{"compound": "MnBi2Te4", "system": "freestanding sheet, strained +1% along both in-plane axes", "method": "PBE", "calculated Eg [eV]": 0.7}
{"compound": "ordered W0.75Mo0.25S3", "space_group": "#75", "method": "PBE+U", "calculated Eg [eV]": 0.9}
{"compound": "MnZn3", "space_group": "#221", "method": "LDA+SOC", "remark": "not the ground state", "calculated Eg [eV]": 0.0}
{"compound": "IrCu2Al3", "space_group": "#65", "method": "LDA", "calculated Eg [eV]": 0.0}
{"compound": "InPO4", "space_group": "#62", "system": "under uniaxial strain of -2.4% in the [010] direction", "lab value": "unstrained InPO4 (orthorhombic, Cmcm): band gap 4.5 eV", "method": "PBE0@PBE", "calculated Eg [eV]": 5.7}
{"compound": "wurtzite GaN", "space_group": "#186", "system": "under uniaxial strain of -2.4% in the [1-100] direction", "lab value": "unstrained GaN (wurtzite, P63mc): band gap 3.44 eV (300 K)", "method": "PBEsol", "calculated Eg [eV]": 1.8}
{"compound": "Ti3MoCN", "space_group": "#44", "system": "under uniaxial strain of -3% in the [010] direction", "method": "PBE", "calculated Eg [eV]": 0.0}
{"compound": "PbTiO3", "space_group": "#221", "system": "same cell size and shape as PbHfO3", "method": "GW (G0W0 from PBE)", "calculated Eg [eV]": 2.6}
{"compound": "cubic CoZrF6", "space_group": "Fm-3m", "method": "LDA", "calculated Eg [eV]": 0.0}
{"compound": "Cd2SnGeO6", "space_group": "R3", "system": "+1% biaxial strain in the (0001) plane, other dimensions held", "method": "HSE06@PBE", "calculated Eg [eV]": 1.9}
{"compound": "HfSi3O8", "space_group": "#12", "method": "GLLB-SC", "calculated Eg [eV]": 6.5}
{"compound": "zinc-blende AlP", "space_group": "#216", "lab value": "band gap 2.5 eV (0 K)", "method": "GW (G0W0 from PBEsol)", "calculated Eg [eV]": 2.4}
{"compound": "NaKTaNbO6", "space_group": "#146", "method": "PBE0", "calculated Eg [eV]": 4.4}
{"compound": "argutite (GeO2)", "system": "under uniaxial strain of -3.6% in the [001] direction", "lab value": "unstrained GeO2 (rutile, P42/mnm): band gap 4.68 eV (10 K, optical absorption)", "method": "rSCAN", "calculated Eg [eV]": 2.9}
{"compound": "Sb2Se2Te", "system": "freestanding sheet", "method": "PBEsol", "calculated Eg [eV]": 0.7}
{"compound": "ordered Mg0.5Zn0.5O", "space_group": "#166", "system": "(0001) biaxial strain, ε∥ = -1.5%, ε⊥ = 0", "lab value": "Mg0.5Zn0.5O (alloy): band gap 4.5 eV (film, metastable solid solution)", "method": "PBE", "calculated Eg [eV]": 3.1}